Compound, Symmetry, Case, Theory, Remark, Result, experiment
cesium copper oxide (CsCuO), Cmcm, -, r²SCAN with independent particles and HSE06's gap, -, polarization-dependent absorption edge shift 1.43 eV, -
calcium palladium germanide (Ca2Pd2Ge), Fdd2, -, r2SCAN, -, magnetic moment 0.0 μB per atom, -
In3IBr2, Cmcm, -, r²SCAN+rVV10, -, density 5.33 g/cm^3; energy relative to the most stable decomposition products 5 meV/atom; cohesive energy (E_coh) 2.72 eV per atom, -
potassium tricyanomethanide, R-3c, -, r2SCAN, -, ε∞ 2.50; frequency of the softest optical mode at the Brillouin-zone center 48 cm-1; frequency of the highest optical mode at the Γ point (LO–TO splitting included) 2282 cm-1, -
ordered Sn0.5Si0.5F3, P3, -, r2SCAN, -, ε∞ 2.49; frequency of the softest optical mode at the Brillouin-zone center 20 cm-1; frequency of the highest optical mode at the Γ point (LO–TO splitting included) 824 cm-1; mean polar phonon frequency 21 cm-1, -
barium bismuth indium sulfide (Ba2BiInS5), Cmc21, -, DD-RSH-CAM with spin-orbit coupling, -, calculated band gap Eg 2.4 eV, band gap = 1.55 eV (UV-vis-NIR optical absorption)
K2TlAsS3, Cm, -, "at 0 K, r²SCAN", -, maximum rij^S 10.37 pm/V; largest n³r at constant strain 110.8 pm/V; largest clamped electro-optic figure of merit n³r/ε with ε along the field 10.94 pm/V, -
monoclinic lithium indium chloride, C2/m, -, HSE06, -, calculated min. direct gap 5.21 eV, -
KYNi3As3O, P4/nmm, -, r2SCAN, -, transport spin polarisation Pt (negative for minority spin) 0.0 %; minimum plasma frequency over all directions 0.17 eV; ħω_p (largest principal component) 5.30 eV; electron mean free path–resistivity product λρ_0 14.1 10⁻¹⁶ Ω m²; ρ0λ along the optimal transport axis 9.4 10⁻¹⁶ Ω m²; Fermi velocity (RMS average) 5.32 10⁵ m/s, -
rubidium strontium cadmium oxide (Rb2SrCd2O4), C2/m, -, r2SCAN, -, "LTC in the direction of easiest heat flow at 300 K from the phonon Boltzmann equation at the r2SCAN level 3.09 W/(m·K); thermal-conductivity-weighted median phonon mean free path at 300 K from r2SCAN BTE calculations 21.9 nm; isotopically pure average lattice thermal conductivity at 300 K (r2SCAN, BTE) 2.68 W/(m·K); four-phonon (4ph) share of scattering among the phonons responsible for heat transport at 300 K from the Peierls–Boltzmann equation in r2SCAN 10 %", -
FeB-type hafnium monosilicide, -, -, r2SCAN, -, cell volume per atom 17 Å^3/atom, volume = 16.97 Å³/atom (diffraction)
rubidium graphite, Pmmm, -, r2SCAN, -, enthalpy of formation 0.0 eV per atom, RbC8 (Fddd): formation enthalpy = -48.5 kJ/mol (from graphite and excess metal)
Tl-In-Pb compound TlInPb2, R-3m, -, "phonons alone in PBEsol, at 300 K", -, electron mean free path λ (300 K) 6.8 nm, -
calcium palladium nitride (Ca4PdN3), Amm2, -, r²SCAN+rVV10, -, magnetic moment 0.0 μB per atom, -
strontium lanthanum indium arsenide (SrLaIn2As3), P21/m, -, r²SCAN+rVV10, -, magnetic moment 0.0 μB per atom, -
lutetium monoxide, Fm-3m, -, r2SCAN, -, density 12.35 g/cm^3; cohesive energy (E_coh) 6.42 eV per atom; Fermi-level density of states 0.363 per eV per atom, -
Ho-In compound HoIn3, Pm-3m, -, "PBEsol, quasi-harmonic to first order", -, "average linear thermal expansion coefficient at 300 K (PBEsol) 17.7 ×10⁻⁶ K⁻¹; DFT-PBEsol average linear TEC in the range 300–1000 K 18.0 ×10⁻⁶ K⁻¹; Grüneisen γ (PBEsol, 300 K) 1.92", -
zinc cyanamide, P42/mmc, -, PBEsol, -, cell volume per atom 13 Å^3/atom, "ZnCN2 (I-42d): volume = 13.16 Å³/atom (293 K, diffraction)"
lanthanum copper oxysulfide, P4/nmm, "temperature: 300, bands: hse06, carriers: holes, doping: 19", derived from HSE06 and from r²SCAN's bands fitted to HSE06's (with spin-orbit coupling), -, calculated band gap including spin-orbit coupling 2.89 eV, optical gap = 3.1 eV (reflectivity)
BiThO3(IO3), Pca21, -, "r²SCAN, of the electrons alone, at long wavelengths", -, n_max − n_min 0.077; real part of the refractive index 2.255, -
palladium telluride (Pd4Te3), Pm-3m, -, PBEsol, -, magnetic moment 0.0 μB per atom, -
Ba2ZrNb4O9, P4/mmm, -, anisotropic Eliashberg theory in r²SCAN, -, superconducting transition temperature from anisotropic Eliashberg theory with the r2SCAN functional 0.0 K, -
yttrium thorium arsenide (YThAs2), R-3m, -, r2SCAN, -, cell volume per atom 26 Å^3/atom, -
Sn12As2P7, P-3m1, -, r2SCAN, -, density 5.99 g/cm^3; cohesive energy (E_coh) 3.27 eV per atom; Fermi-level density of states 0.295 per eV per atom, -
lithium palladium bromide (Li3Pd2Br7), P-1, -, HSE06, -, calculated min. direct gap 1.70 eV, -
tellurium dioxide, P21/c, -, r²SCAN+rVV10, without LO-TO splitting, highest Γ-point phonon frequency 718 cm-1, "TeO2 (P43212): highest zone-centre phonon = 786 cm⁻¹ (single crystal, 85 K, Raman scattering)"
double perovskite Ba2LuSbO6, -, -, r2SCAN, -, electron density-of-states effective mass 0.37 mₑ; electron effective mass in the lightest direction 0.38 mₑ; largest principal value of the conduction-band effective mass tensor 0.38 mₑ; CB to CB+1 separation ΔE at the CBM k-point 0.97 eV; hole DOS mass 9.02 mₑ; smallest principal effective mass of holes 2.73 mₑ, -
OsSi4P4, P1, -, r2SCAN, -, calculated min. direct gap 2.07 eV, -
Sc3B4S, P-6m2, -, r2SCAN, -, room-temperature resistivity 17 μΩ-cm, -
divanadium nitride, Pnnm, -, r2SCAN, -, density 6.22 g/cm^3; energy relative to the most stable decomposition products 12 meV/atom; cohesive energy (E_coh) 5.79 eV per atom; Fermi-level density of states 0.60 per eV per atom, "V2N (hexagonal, P-31m): density = 5.99 g/cm³ (theoretical density)"
Sn2AsSe, P4/mmm, -, anisotropic Eliashberg theory in PBEsol, -, anisotropic Eliashberg Tc 8.4 K, -
Ba9Nb2O8(PO4)4, P-3m1, -, r2SCAN, -, enthalpy of formation -3.1 eV per atom, -